{"compound": "Ta2Ni3P4", "space_group": "Cmce", "method": "PBE", "largest spin moment on one atom [μB]": 0.000}
{"compound": "Ru4GeSi", "space_group": "P-6m2", "system": "at 6 GPa", "method": "PBEsol", "remark": "doubtful", "largest spin moment on one atom [μB]": 0.001, "spin polarisation near the Fermi level [%]": -14.52}
{"compound": "Ba2FeNbO6", "space_group": "Amm2", "system": "spins alternating (001) planes", "method": "PBEsol", "largest spin moment on one atom [μB]": 3.772}
{"compound": "ScNi4Ge2", "space_group": "P4_2/mnm", "method": "PBE", "largest spin moment on one atom [μB]": 0.000}
{"compound": "Mo2Fe21C6", "space_group": "Fm-3m", "method": "PBE", "largest spin moment on one atom [μB]": 2.500}
{"compound": "Co2Cr2Nb2O9", "space_group": "Cc", "method": "r²SCAN", "largest spin moment on one atom [μB]": 3.590}
{"compound": "NdOBr", "space_group": "P4/nmm", "method": "PBEsol", "remark": "not the ground state", "largest spin moment on one atom [μB]": 2.863}
{"compound": "Cu2Fe2O3", "space_group": "I4_1/amd", "method": "r²SCAN", "largest spin moment on one atom [μB]": 3.600}
{"compound": "cobalt fluoride", "space_group": "P4_2/mnm", "system": "(001) in-plane biaxial strain of -3.6%, no out-of-plane cell relaxation", "method": "r²SCAN+rVV10", "largest spin moment on one atom [μB]": 2.726, "measured": "unstrained CoF2 (rutile, P42/mnm): ordered moment 2.57 μB (powder, for Co, neutron diffraction)"}
{"compound": "NaMn7O7F", "space_group": "P3m1", "system": "uniaxially strained by -0.8% along [0001]", "method": "PBEsol", "remark": "not the ground state", "largest spin moment on one atom [μB]": 4.456}
{"compound": "rutile-type nickel(II) fluoride", "method": "r²SCAN", "remark": "not the ground state", "largest spin moment on one atom [μB]": 1.724, "measured": "ordered moment 1.96 μB (rutile with small orthorhombic distortion below TN, single crystal, for Ni, 10 K, high-energy nonresonant magnetic x-ray diffraction)"}
{"compound": "BiTlCo2O6", "space_group": "P4mm", "method": "PBE+U", "largest spin moment on one atom [μB]": 2.890}
{"compound": "Rb2Gd2Ti3O10", "space_group": "I4/mmm", "method": "PBE+U", "largest spin moment on one atom [μB]": 6.840}
{"compound": "InVS2Se2", "space_group": "P3m1", "method": "HSE06", "largest spin moment on one atom [μB]": 1.172}
{"compound": "ordered Nb4CrSn1.5Si1.5", "space_group": "Fmm2", "method": "PBE", "largest spin moment on one atom [μB]": 2.130}
{"compound": "CsFeMo2O8", "space_group": "P-3m1", "method": "PBEsol", "largest spin moment on one atom [μB]": 3.976}
{"compound": "ScAu2FeO4", "space_group": "C2/m", "method": "r²SCAN", "largest spin moment on one atom [μB]": 4.054}
{"compound": "IrMn", "space_group": "P4/mmm", "system": "+3% uniaxial strain along [110]", "method": "LAK", "remark": "doubtful", "largest spin moment on one atom [μB]": 3.290}
{"compound": "NaMn2Ga3O8", "space_group": "Pmna", "method": "r²SCAN", "largest spin moment on one atom [μB]": 3.770}
{"compound": "Zr3Mo2CrN6", "space_group": "P3m1", "method": "HSE06", "remark": "not the ground state", "largest spin moment on one atom [μB]": 2.323}
{"compound": "Ba2NiAlF9", "space_group": "P2_1", "method": "PBE+U", "largest spin moment on one atom [μB]": 1.830}
{"compound": "manganese(II) sulfide", "space_group": "P6_3/mmc", "method": "HSE03", "largest spin moment on one atom [μB]": 4.286, "measured": "MnS (α, Fm-3m): ordered moment 5 μB (for Mn, 4.2 K)"}
{"compound": "CsFePO4", "space_group": "Pna2_1", "method": "r²SCAN", "largest spin moment on one atom [μB]": 3.600}
{"compound": "cesium cobalt trichloride", "space_group": "R-3m", "system": "lattice parameters set to CsMnCl3 values", "method": "WC", "largest spin moment on one atom [μB]": 2.440, "measured": "unstrained CsCoCl3 (phase not stated): ordered moment 2.3 μB (single crystal, for Co, 4.2 K, neutron diffraction)"}
{"compound": "Rb3CrBr6", "space_group": "I4/mmm", "system": "at 8 GPa", "method": "LDA+U", "largest spin moment on one atom [μB]": 2.965}
{"compound": "GdRu6GaGe5", "space_group": "P6mm", "method": "PBE+U", "largest spin moment on one atom [μB]": 6.890}
{"compound": "MgVPCl", "space_group": "P4/mmm", "system": "lattice parameters set to MgVPBr values", "method": "PBEsol", "largest spin moment on one atom [μB]": 2.611}
{"compound": "CaMnO3", "space_group": "Pm-3m", "method": "PBEsol", "largest spin moment on one atom [μB]": 2.173, "measured": "CaMnO3 (orthorhombic perovskite, Pnma): ordered moment 2.75 μB (for Mn)"}
{"compound": "Nb3Ru2NiC3", "space_group": "Pmma", "method": "PBE", "largest spin moment on one atom [μB]": 0.000}
{"compound": "NdBi2O4Br", "space_group": "P4/mmm", "method": "LDA", "largest spin moment on one atom [μB]": 3.138}
{"compound": "LaNiCd", "space_group": "Pnma", "method": "PBE", "largest spin moment on one atom [μB]": 0.000}
{"compound": "TiHf2NbO8", "space_group": "P2", "method": "PBE", "largest spin moment on one atom [μB]": 0.353}